How well do first-principles methods describe C22F14 (P21/c)?

Volume: lab: 11.07 Å³/atom (173 K, diffraction) | calculated: HSE06+D3 11.24 Å³/atom; r2SCAN+D3(BJ) 10.7 Å³/atom; PET-MAD-S 1.6+D3(BJ) (machine-learned potential) 10.93 Å³/atom; rVV10 10.8 Å³/atom; r2SCAN+rVV10 10.42 Å³/atom